{"compound": "zinc blende ZnS", "system": "+1% uniaxial strain along [001]", "method": "r2SCAN", "calculated E_g (direct) [eV]": 2.674, "experiment": "unstrained ZnS (β, F-43m): band gap 3.6 eV (0 K)"}
{"compound": "Lu2TaBiO8", "space_group": "C2, No. 5", "method": "BLYP", "calculated E_g (direct) [eV]": 1.650}
{"compound": "rhombohedral KNbO3", "space_group": "R3m", "system": "+3% shear strain between [11-20] and [1-100]", "method": "HSE06", "calculated E_g (direct) [eV]": 4.673, "E_strained − E_unstrained [meV per atom]": 2.828, "shear stress [GPa]": 2.116}
{"compound": "HfPt3S8", "space_group": "P-3m1", "system": "+1.5% biaxial strain in the (0001) plane", "method": "HSE06+D3(BJ)", "calculated E_g (direct) [eV]": 1.470, "E_strained − E_unstrained [meV per atom]": 6.194, "direction-averaged in-plane stress σ_ip (positive for tension) [GPa]": 3.623}
{"compound": "ordered Cd0.4Hg0.4Zn0.2S", "space_group": "I-4m2, No. 119", "system": "-1.5% biaxial strain in the (001) plane", "method": "HSE06", "calculated E_g (direct) [eV]": 1.464, "E_strained − E_unstrained [meV per atom]": 1.987, "direction-averaged in-plane stress σ_ip (positive for tension) [GPa]": -0.876}
{"compound": "RaTiO3", "space_group": "Pm-3m, No. 221", "system": "on the lattice of RaHfO3", "method": "DD-r²SCANH", "calculated E_g (direct) [eV]": 3.007}
{"compound": "tetragonal calcium tungsten oxide", "system": "+1.12% shear strain between [110] and [001]", "method": "HISS", "calculated E_g (direct) [eV]": 6.707, "E_strained − E_unstrained [meV per atom]": 0.169, "shear stress [GPa]": 0.373}
{"compound": "LaLu3O6", "space_group": "R3, No. 146", "system": "on the lattice of LaY3O6", "method": "DSH", "calculated E_g (direct) [eV]": 6.853}
{"compound": "RhScBr6", "space_group": "C2", "method": "HSE06+D3", "calculated E_g (direct) [eV]": 3.125}
{"compound": "B2PSb", "space_group": "R3m, No. 160", "system": "at 8 GPa", "method": "GLLB-SC", "calculated E_g (direct) [eV]": 1.971}
{"compound": "α-lead(IV) oxide", "system": "-0.5% uniaxial strain along [100]", "method": "HSE06", "calculated E_g (direct) [eV]": 0.353, "E_strained − E_unstrained [meV per atom]": 0.099, "uniaxial stress σ (positive in tension) [GPa]": -0.503}
{"compound": "YGa3N4", "space_group": "Pmm2, No. 25", "system": "on the lattice of InGa3N4", "method": "HSE06", "calculated E_g (direct) [eV]": 3.152}
{"compound": "ordered W0.75Mo0.25S0.75Se1.25", "space_group": "P3m1, No. 156", "system": "+1% biaxial strain in the (0001) plane", "method": "OFR2", "calculated E_g (direct) [eV]": 0.880}
{"compound": "TeO2 (tellurium dioxide)", "space_group": "C2, No. 5", "system": "at 4.5 GPa", "method": "DD-r²SCANH", "calculated E_g (direct) [eV]": 4.298, "experiment": "TeO2 (alpha-TeO2 (paratellurite), P41212) at ambient pressure: smallest direct gap 3.79 eV (powder, diffuse reflectance spectroscopy)"}
{"compound": "NSe", "space_group": "C2/c, No. 15", "system": "at 0.5 GPa", "method": "HSE12s", "calculated E_g (direct) [eV]": 2.708}
{"compound": "NaSbOCl4", "space_group": "C2/m", "method": "rVV10", "calculated E_g (direct) [eV]": 1.228}